Cs3KAg2P2 [Pm] / PBEsol / lowest ω_opt(Γ) (< 0 if imaginary): 43.81 cm⁻¹
magnesium ditelluride [Pnnm] / HISS+SOC / calculated bandgap: 1.76 eV
Li8PoTe3 [Pm-3m] / r2SCAN / total (electronic + ionic) dielectric constant: 8.3
Be2CdSe2Te [Cmc21] / r2SCAN+D4 / calculated lowest direct band-gap energy E_dir: 2.272 eV
CsRb3I8 [Cm] / PBEsol (remark: without LO-TO splitting) / highest Γ-point phonon frequency: 151 cm⁻¹
rubidium hexafluorotitanate(IV) [Fm-3m] / HSE06 (remark: doubtful: two programs disagree under PBEsol) / absorption index k at 193 nm: 0.000
Pd4Ni [I4/mmm], [110] axis strained uniaxially by -2% / r2SCAN-L / total magnetic moment per atom: 0.42 μB per atom
Ta4CN3 [P2/m] / r2SCAN / formation energy: -1.11 eV atom⁻¹
ScGa2AlN4 [R-3m] / PBEsol / CBM effective mass: 0.51 m_e
NaLaZrO4 [P4/nmm] / DD-PBE0 / calculated lowest direct band-gap energy E_dir: 5.869 eV
monoclinic wolframite-type copper(II) tungstate / HSE06 (remark: not the ground state) / V/N: 11.0 A^3/atom; vs lab value: CuWO4 (P-1): volume 11.10 Å³/atom (diffraction)
K2NaRhH6 [P-3m1] / HSE06 / elastic modulus C44: 4.96 GPa / Poisson's ratio (Hill): 0.221 / longitudinal wave velocity of the polycrystalline aggregate: 3.632 km/s / polycrystalline transverse sound velocity: 2.173 km/s / Debye temperature (elastic): 279.7 K
thallium(III) oxychloride [Pmmn] / rev-vdW-DF2 (remark: without LO-TO splitting) / highest Γ-point phonon frequency: 529 cm⁻¹
CuRh2Pt [I-4m2] / PBEsol (remark: without LO-TO splitting) / highest Γ-point phonon frequency: 247 cm⁻¹
LiScNiSi [F-43m], +2.4% biaxial strain in the (001) plane, other dimensions held / Hartree-Fock / elastic strain energy: 10.31 meV/atom / direction-averaged in-plane stress σ_ip (positive for tension): 4.555 GPa
AgPbBr3 [Pm] / PBEsol+D3(BJ) (remark: doubtful) / CBM effective mass: 0.39 m_e
NaCd2AlS4 [I-42m] / vdW-DF3-opt2 (remark: without LO-TO splitting) / highest Γ-point phonon frequency: 435 cm⁻¹
TaPd5 [Cmmm] / HSE12s+SOC / V/N: 15.1 A^3/atom
MgCu2SnTe3Se [Cm] / r2SCAN / V/N: 28.4 A^3/atom
AlBAsSb [R3m], at p = 2 GPa / HSEsol / calculated bandgap: 0.00 eV
cubic boron monoarsenide [F-43m], [001] axis strained uniaxially by +1% / WC / V/N: 13.7 A^3/atom; vs lab value: unstrained BAs (F-43m): volume 13.63 Å³/atom (diffraction)
CuInSTe [I212121] / MACE-MPA-0+D3(BJ) (machine-learned potential) / V/N: 25.3 A^3/atom
Sc2ZrIn [Pmm2] / PBEsol / lowest ω_opt(Γ) (< 0 if imaginary): 97.80 cm⁻¹ / λ_ep: 0.287 / electron mean free path at room temperature: 4.745 nm
TaPt6Si4 [P-6m2] / r2SCAN+SOC / formation energy: -0.53 eV atom⁻¹
Mg2Hg2Se3Te [R3m], (11-20) in-plane biaxial strain of -2% / HSE06 / calculated lowest direct band-gap energy E_dir: 0.766 eV / elastic strain energy: 5.455 meV/atom / direction-averaged in-plane stress σ_ip (positive for tension): -1.474 GPa
RbK3Zn2As2H2 [Pm], [001] axis strained uniaxially by -1.2% / r2SCAN / a-axis lattice constant: 6.996 Å / b lattice parameter: 4.179 Å / lattice parameter c: 9.509 Å / volumetric mass density: 3.074 g/cm^3 / mean nearest-neighbor separation: 2.339 Å / minimum first-shell distance around As: 2.412 Å
K2Sb2SSe3 [P1] / GAM / Debye temperature (elastic): 144.5 K
copper aluminum telluride [R3m], [1-100] axis strained uniaxially by +1.5% / PET-OMAD-S (machine-learned potential) / elastic strain energy: 1.088 meV/atom / uniaxial tensile stress (negative in compression): 0.852 GPa
Li4CuNF2 [Immm] / HSE06 (remark: without LO-TO splitting) / highest Γ-point phonon frequency: 921 cm⁻¹
CaSF [C2/m] / SOGGA (remark: without LO-TO splitting) / highest Γ-point phonon frequency: 523 cm⁻¹
MgBePN3 [Cm] / r2SCAN / longitudinal wave velocity of the polycrystalline aggregate: 9.877 km/s / polycrystalline transverse sound velocity: 5.468 km/s / Debye temperature (elastic): 858.4 K
La5YSc2O12 [P1] / HSE06 / calculated bandgap: 5.67 eV